SnSe [Fmm2], at 1 GPa | rVV10 | volume: 29 Å³/atom; vs observed: SnSe (Fm-3m) at ambient pressure: volume = 27.27 Å³/atom (diffraction)